Ru5Pb3 (Cmmm) by PBEsol+SOC → net magnetic moment 0.1 μB/atom
NiCo2GeSi2 (P4mm), fixed RuCo2GeSi2 cell by HISS → net magnetic moment 0.3 μB/atom
Fe3Si (Fm-3m), -3.6% strain along the [110] axis, no transverse cell relaxation by LDA → net magnetic moment 1.1 μB/atom; vs measured: unstrained Fe3Si (D0_3 (AlFe3 type), Fm-3m): saturation moment per atom 1.21 μB (6.5 K)
CrPt2Ni2 (C2/m) by r²SCAN (remark: not the ground state) → net magnetic moment 0.9 μB/atom
Co2Fe3 (C2/m) by PBEsol+SOC → net magnetic moment 2.2 μB/atom
Co2AgAl (P3m1), uniaxial strain ε = +1% along [1-100] by rMS-RPBEl → net magnetic moment 0.9 μB/atom
CeCo2P2 (I4/mmm) by PBEsol+SOC → net magnetic moment 0.2 μB/atom
Fe2CoSi (F-43m), on the lattice of Fe2CoGe by AM05 → net magnetic moment 1.2 μB/atom; vs measured: unstrained Fe2CoSi (inverse Heusler Xa (Hg2CuTi type), F-43m): saturation moment per atom 1.248 μB
SrMoF6 (P312) by PBEsol+SOC → net magnetic moment 0.2 μB/atom
MgTiCu2 (P4/mmm) by LDA → net magnetic moment 0.0 μB/atom
TaV2N3 (P4/mmm), fixed TaNb2N3 cell by HSE06 → net magnetic moment 0.6 μB/atom
Ba2LuFeO6 (Fm-3m) by LDA (VWN)+U (remark: not the ground state) → net magnetic moment 0.3 μB/atom
Hf3Co4Zn (R-3m) by r2SCAN+rVV10 → net magnetic moment 0.3 μB/atom
MnFeAl2 (P4/mmm), -1% (100) biaxial strain by r2SCAN-L → net magnetic moment 0.6 μB/atom; vs measured: unstrained MnFeAl2 (alloy, Pm-3m): saturation moment per atom 0.44 μB (2 K, SQUID)
Hf3V2CN4 (P3m1) by HSE06 → net magnetic moment 0.3 μB/atom
Na2MoBr6 (R-3), uniaxial strain ε = -4.5% along [11-20] by PBEsol+SOC → net magnetic moment 0.2 μB/atom
MnCo5Sb (P4/mmm) by HSE06 → net magnetic moment 1.8 μB/atom
Sc2MnAgC (P4/mmm), +1% uniaxial strain along [001] by r²SCAN → net magnetic moment 0.0 μB/atom
MnCo2Ge (Fm-3m), uniaxial strain ε = +0.8% along [111] by HSE06 → net magnetic moment 1.4 μB/atom; vs measured: MnCo2Ge (Fm-3m): net moment 1.25 μB/atom (at 5 K, by SQUID magnetometry, on a polycrystal)
Zr3MnO (Pm-3m) by GGA-PBEsol → net magnetic moment 0.5 μB/atom
TaFeRh2 (P4/mmm) by BEEF-vdW → net magnetic moment 0.6 μB/atom
Mn2FeSi (F-43m), fixed Mn2FeGe cell by HSE03 → net magnetic moment 2.8 μB/atom
Co4Ni (Immm) by MS0 → net magnetic moment 1.6 μB/atom
MoV2S4Se2 (P-3m1) by rVV10 → net magnetic moment 0.2 μB/atom